Calculations on Fe2CoNiB4 (Pm) (-1.5% biaxial strain in the (100) plane) with GGA-PBE yield a density of states within about 0.2 eV of the Fermi level of 0.425 states/eV per atom, a spin polarisation near the Fermi level of -54.67 % and a largest spin moment on one atom of 0.840 μB.
With GGA-PBEsol, we obtain for LiHTa2O6 (R3) a hole mass (harmonic mean over directions) of 2.122 m_e.
With GGA-PBEsol, we obtain for Zn4As2S (P3m1) a lowest optical phonon at the zone centre (negative if imaginary) of -38.13 cm⁻¹.
With GGA-PBE, we obtain for LiInOTe (Pmm2) (biaxially strained by -2.25% in the (001) plane) a lowest optical phonon at the zone centre (negative if imaginary) of 58.23 cm⁻¹.
With HSE06@PBE, we obtain for Ge5Si (Imm2) a calculated smallest direct gap of 1.129 eV.
Calculations on zinc-blende ZnTe with GGA-PBE yield a bulk modulus of 45 GPa. In the lab, it shows a bulk modulus of 50 GPa.
Calculations on InNbC2 (P63mc) (lattice fixed to that of InVC2) with GGA-PBEsol yield a calculated band gap of 0.34 eV.
Calculations on CdHgSSe (P3m1) with MACE-MPA-0 (machine-learned potential) yield a shear modulus (Hill average) of 13.75 GPa, a Young's modulus (Hill average) of 37.30 GPa, an elastic constant C11 of 60.86 GPa, an elastic constant C12 of 35.41 GPa, an elastic constant C13 of 29.96 GPa and an elastic constant C33 of 79.28 GPa.
With PET-MAD-S 1.6 (machine-learned potential), we obtain for 4H-metallic silver (P63/mmc) a volume of 17.5 Å³/atom. In the lab, it shows a volume of 18.04 Å³/atom (diffraction).
Calculations on CaMnO2 (R-3m) (lattice fixed to that of EuMnO2) with r2SCAN+rVV10 yield a largest spin moment on one atom of 4.545 μB.
Calculations on CsLiS (P63/mmc) with GGA-PBEsol yield a static dielectric constant of 9.8.
With CHGNet 0.3.0 (machine-learned potential), we obtain for NaMnVF6 (P42nm) (-0.5% biaxial strain in the (001) plane) a volume of 13.4 Å³/atom.
With PBE+D3(BJ), we obtain for WAsBr (P3m1) a volume of 19.4 Å³/atom.
With r2SCAN+rVV10, we obtain for a two-dimensional crystal of ZrSn2S6 an electron affinity of 5.61 eV.
With GGA-PBEsol, we obtain for AuCo4In3 (P-6m2) a magnetic moment of 0.85 μB/atom.
With PBE+D3(BJ), we obtain for Ga2TeSe (P3m1) (P3m1 order with 33% unlike pairs) an energy relative to the P3m1 order with 0% unlike pairs of 0.276 meV/atom.